Calculated properties

1. Bi2Sb4Se3Te6 (#12), ultrathin sheet, layer count 2: r2SCAN+D4 electron affinity 4.35 eV
2. alpha-Rh2O3 (0001) surface, slab thickness = 9.3 Å: LDA ionization potential 5.13 eV
3. In3Ga5As8 (Amm2): PET-OMAD-S (machine-learned potential) volume 24.7 Å³ per atom
4. HfZrTi3N5 (#44): RPBE density of states within about 0.4 eV of the Fermi level 0.442 states/eV per atom, energy of mixing from HfZr4N5 and HfTi4N5 in the Immm structure 25.58 meV/atom
5. NbW2GeSi5 (#8): rev-vdW-DF2 density of states within about 0.4 eV of the Fermi level 0.246 states/eV per atom
6. ordered In0.5Ga0.5Se (#12), ultrathin sheet, layer count 4: HSE06@PBE electron affinity 4.18 eV
7. BaCO3 (001) surface (#62), slab thickness = 13.3 Å: HSE06@PBE calculated smallest direct gap 4.943 eV
8. Ga2AlP3 (#156), neutral point defect V_Al (site 1 of 2), 36-atom supercell, elemental reference states: rSCAN (remark: doubtful: it includes the strain energy of another functional's geometry) defect formation energy 5.50 eV
9. WSeTe (R3m), sheet, 2 layers: LDA (remark: doubtful) electron affinity 4.74 eV
10. ZrSi2N4 (#6), neutral point defect Si_i, 28-atom supercell, elemental reference states: r2SCAN (remark: doubtful: it includes the strain energy of another functional's geometry) defect formation energy 0.38 eV
11. epsilon-InSe, point defect P_Se (site 2 of 2), 1-in-16 replacement: PET-OMat-S+D3(BJ) (machine-learned potential) substitution energy 1.47 eV
12. ordered ZnSe0.5Te0.5 (#3), point defect Br_Te (site 1 of 2), 1-in-6 replacement: PBEsol lattice constant a 7.092 Å, lattice constant b 4.040 Å, lattice constant c 9.434 Å, mean distance from the doped site to its 4 nearest neighbours 2.889 Å, change in volume per atom -0.400 %
13. SrPbHfTiO6 (Pmmm): PBEsol volume 12.9 Å³ per atom
14. HfSTe (#156), ultrathin sheet, layer count 3: LDA (VWN) density of states within about 0.2 eV of the Fermi level 0.243 states/eV per atom
15. Na4SnS4 (001) surface (#114), slab thickness = 13.9 Å: PBEsol ionization potential 5.91 eV
16. Sr3ZrTiRuO9 (#156): PBE calculated band gap 0.00 eV
17. Al3FeCo2Ni2 (#107), neutral point defect Co_Al (site 1 of 3), 32-atom supercell, elemental reference states: PBE (remark: doubtful: it includes the strain energy of another functional's geometry) defect formation energy 1.36 eV
18. α-PbO2-type TiO2 (001) surface, slab thickness = 9.8 Å: PBEsol electron affinity 4.45 eV [observed: TiO2 (rutile, P42/mnm): electron affinity = 3.9 eV (approximate)]
19. MgSnS2 (110) surface (#123), slab thickness = 5.6 Å: PBE electron affinity 3.03 eV
20. w-BN: PBEsol volume 5.9 Å³ per atom [observed: BN (F-43m): volume = 5.91 Å³/atom (diffraction)]
21. ordered W0.5Mo0.5 (001) surface (#74), slab thickness = 13.5 Å: PBEsol (remark: doubtful: it includes the strain energy of another functional's geometry) surface energy 3.38 J/m²
22. TiSiN2O (010) surface (#9), slab thickness = 11.6 Å: PBEsol ionization potential 5.23 eV
23. GaAlP2 (P3m1): PET-OMat-S (machine-learned potential) volume 20.9 Å³ per atom
24. Ga3PAs2 (#156): PBE lattice constant a 4.006 Å, lattice constant c 9.811 Å